Calculated properties

Crystal	Space group	System	lab value	Functional	Remark	Volume [Å³ per atom]
Y10Ge3Si3	P-62m, no. 189	-	-	PET-OMAD-S (machine-learned potential)	-	24.1
SnMoS4	P-6m2, no. 187	ε_[0001] = +4.5%, uniaxial	-	r²SCAN+rVV10	-	21.0
MnCoPd3Ni3	Pmm2	-	-	GGA-PBE	-	13.0
wurtzite AlAs	-	ε_[11-20] = -1.2%, uniaxial	unstrained AlAs (F-43m): volume 22.67 Å³/atom (diffraction)	GGA-PBEsol	-	22.8
BaSrTi2O6	I4mm, no. 107	ε_[100] = -2%, uniaxial	-	rigid-ion Morse (force field)	doubtful	12.3
K3NaCr2O8	P-3m1	-1% biaxial strain in the (10-10) plane	unstrained K3NaCr2O8 (P-3m1): volume 15.97 Å³/atom (diffraction)	CHGNet 0.3.0 (machine-learned potential)	-	16.9
PdAu	R-3m, no. 166	+1% isotropic strain within the (0001) plane	-	PET-OMAD-S (machine-learned potential)	-	15.8
Pt2NiGe2	Amm2	-	-	GGA-PBE	-	15.6
Fe3SSe2	P4/nmm	-	-	rev-vdW-DF2	-	17.4
YSc2N3	P4/mmm, no. 123	+0.75% isotropic strain within the (100) plane	-	DFT-LDA	-	12.1
Y3Ru	Pnma, no. 62	-2% isotropic strain within the (001) plane	-	PET-MAD-S 1.6 (machine-learned potential)	-	26.3
SnSi4Ge5	I-4, no. 82	ε_[100] = +1%, uniaxial	-	r²SCAN	-	22.7